Simulation summary

With PBEsol, we obtain for ZrTiPt10P2 [I4/mmm] a mean density of states in a window of roughly ±0.4 eV centred on EF of 0.494 states/eV per atom.
With AM05, we obtain for HfNbF₆ [P4/mmm] (P4/mmm order with 67% unlike pairs) a mean density of states in a window of roughly ±0.4 eV centred on EF of 0.664 states/eV per atom and a relative energy vs. Fm3̄m ordering of -4.004 meV/atom.
Calculations on PtMn [P4/mmm] with HSE03 (remark: doubtful: the run may have ended in a false, metastable or unconverged electronic or spin state) yield a mean density of states in a window of roughly ±0.4 eV centred on EF of 0.283 states/eV per atom.
Calculations on Fe₂CoNiGe₈ [Immm] (-1.6% biaxial strain in the (010) plane) with r2SCAN yield a mean density of states in a window of roughly ±0.4 eV centred on EF of 0.266 states/eV per atom, an electron spin polarization in an energy window around EF of 38.83 % and a maximum local spin moment of 0.946 Bohr magnetons.
With OFR2, we obtain for LuScNb₂Si₂ [P4mm] a mean density of states in a window of roughly ±0.4 eV centred on EF of 0.759 states/eV per atom.
With r2SCAN+rVV10, we obtain for Mo₃VSe₄Te₄ [Pm] (-3% uniaxial strain along [010]) a mean density of states in a window of roughly ±0.4 eV centred on EF of 0.376 states/eV per atom, an energy relative to the unstrained structure of 8.799 meV/atom and an applied uniaxial stress (σ > 0 for tension) of -3.782 GPa.
Calculations on Pd₈Zn₂Sb [C2/m] with PBEsol yield a mean density of states in a window of roughly ±0.4 eV centred on EF of 0.480 states/eV per atom.
Calculations on U₄B₃C₅ [Pmm2] (+2.4% uniaxial strain along [100]) with PBEsol yield a mean density of states in a window of roughly ±0.4 eV centred on EF of 1.149 states/eV per atom, an energy relative to the unstrained structure of 5.001 meV/atom and an applied uniaxial stress (σ > 0 for tension) of 5.452 GPa.
With LDA, we obtain for Ir₇Ge₂Si₂ [P3m1] a mean density of states in a window of roughly ±0.4 eV centred on EF of 0.574 states/eV per atom.
Calculations on MoCo₅Pt₆ [Immm] with PBEsol yield a mean density of states in a window of roughly ±0.4 eV centred on EF of 1.148 states/eV per atom, an electron spin polarization in an energy window around EF of -52.92 % and a maximum local spin moment of 1.851 Bohr magnetons.
With r2SCAN-L, we obtain for C14 TiCr2 [P63/mmc] a mean density of states in a window of roughly ±0.4 eV centred on EF of 0.771 states/eV per atom.
Calculations on Ni8CuRhAl10 [I4/mmm] with r2SCAN yield a mean density of states in a window of roughly ±0.4 eV centred on EF of 0.411 states/eV per atom.
With rev-vdW-DF2, we obtain for W2MoReSe8 [Imm2] a mean density of states in a window of roughly ±0.4 eV centred on EF of 0.225 states/eV per atom.
Calculations on BaMgAu₂Zn [F222] (I-4m2 order) with optB88-vdW yield a mean density of states in a window of roughly ±0.4 eV centred on EF of 0.446 states/eV per atom.
Calculations on La₃Cr₂N₆ [I4/mmm] (no spin) with r2SCAN+rVV10 yield a mean density of states in a window of roughly ±0.4 eV centred on EF of 0.662 states/eV per atom.
With vdW-DF2, we obtain for AuBiCo6In4 [P3m1] a mean density of states in a window of roughly ±0.4 eV centred on EF of 1.110 states/eV per atom, an electron spin polarization in an energy window around EF of -51.11 % and a maximum local spin moment of 1.657 Bohr magnetons.
With LDA, we obtain for Mn₃Sn₂ [Pnma] a mean density of states in a window of roughly ±0.4 eV centred on EF of 1.112 states/eV per atom, an electron spin polarization in an energy window around EF of 3.54 % and a maximum local spin moment of 2.161 Bohr magnetons. Experiment gives it an ordered moment of 2.3 μB (powder, for Mn, neutron diffraction at low temperature).
With r2SCAN, we obtain for LiZrCoSi [P4̄3m] a mean density of states in a window of roughly ±0.4 eV centred on EF of 0.298 states/eV per atom, an electron spin polarization in an energy window around EF of 1.78 %, a maximum local spin moment of 1.460 Bohr magnetons and a relative energy vs. F4̄3m ordering of 167.6 meV/atom.
With AM05, we obtain for PbCoS₂ [P4/nmm] (no spin) a mean density of states in a window of roughly ±0.4 eV centred on EF of 0.590 states/eV per atom.
With r2SCAN, we obtain for NbCoGe [Pnma] (+1.5% uniaxial strain along [001]) a mean density of states in a window of roughly ±0.4 eV centred on EF of 0.546 states/eV per atom, an energy relative to the unstrained structure of 2.374 meV/atom and an applied uniaxial stress (σ > 0 for tension) of 3.662 GPa.
With r2SCAN, we obtain for ZrMn₆GaPb₅ [P6̄m2] (remark: not the ground state) a mean density of states in a window of roughly ±0.4 eV centred on EF of 0.753 states/eV per atom, an electron spin polarization in an energy window around EF of -27.64 % and a maximum local spin moment of 3.310 Bohr magnetons.
With MS-B86bl, we obtain for In₅AlN₃Sb₃ [P3m1] a mean density of states in a window of roughly ±0.4 eV centred on EF of 0.305 states/eV per atom.
With WC, we obtain for TiNb₂WCo₂ [I4mm] a mean density of states in a window of roughly ±0.4 eV centred on EF of 1.113 states/eV per atom.
With TM, we obtain for Cr₂TaMoC₄ [Pmm2] (Pmm2 order with 44% unlike pairs) a mean density of states in a window of roughly ±0.4 eV centred on EF of 0.494 states/eV per atom.
With LAK, we obtain for HfRuRhIn [F4̄3m] (remark: doubtful) a mean density of states in a window of roughly ±0.4 eV centred on EF of 0.165 states/eV per atom.
With r2SCAN, we obtain for ordered NbMo₂.₅W₂.₅ [P2/c] a mean density of states in a window of roughly ±0.4 eV centred on EF of 0.458 states/eV per atom.
With PBEsol, we obtain for PbCu₂O₃ [Pmmn] a mean density of states in a window of roughly ±0.4 eV centred on EF of 0.329 states/eV per atom.
Calculations on La₄AsS₇ [P4̄m2] with r2SCAN yield a mean density of states in a window of roughly ±0.4 eV centred on EF of 0.172 states/eV per atom, a VRH shear modulus G of 41.94 GPa, a modulus of elasticity (Hill average) of 107.6 GPa, an elastic constant C11 of 147.8 GPa, an elastic constant C12 of 62.18 GPa and an elastic constant C13 of 45.28 GPa.
With PBEsol, we obtain for ZnV2O4 [I41/amd] (+3% biaxial strain in the (001) plane, other dimensions held) a mean density of states in a window of roughly ±0.4 eV centred on EF of 0.703 states/eV per atom, a maximum local spin moment of 1.588 Bohr magnetons, an energy relative to the unstrained structure of 22.92 meV/atom and an average in-plane stress (σxx + σyy)/2 (tensile > 0) of 11.55 GPa. As measured, unstrained ZnV2O4 (I41/amd) has an ordered moment of 0.65 μB (for V, 1.8 K, neutron powder diffraction).
Calculations on Co₆Sn₅Al [Cmmm] (+1.2% biaxial strain in the (010) plane) with PBEsol yield a mean density of states in a window of roughly ±0.4 eV centred on EF of 0.670 states/eV per atom, an electron spin polarization in an energy window around EF of -36.79 %, a maximum local spin moment of 0.688 Bohr magnetons, an energy relative to the unstrained structure of 1.584 meV/atom and an average in-plane stress (σxx + σyy)/2 (tensile > 0) of 1.617 GPa.
With LDA, we obtain for FePt4Pd [P4/mmm] (spins 120° spiral) a mean density of states in a window of roughly ±0.4 eV centred on EF of 1.345 states/eV per atom, a maximum local spin moment of 2.528 Bohr magnetons and an energy relative to the FM-initialized state of 77.12 meV per Fe atom.
With v2-sregTM, we obtain for RuFeCoGa [F4̄3m] a mean density of states in a window of roughly ±0.4 eV centred on EF of 0.694 states/eV per atom, an electron spin polarization in an energy window around EF of 22.72 % and a maximum local spin moment of 2.758 Bohr magnetons.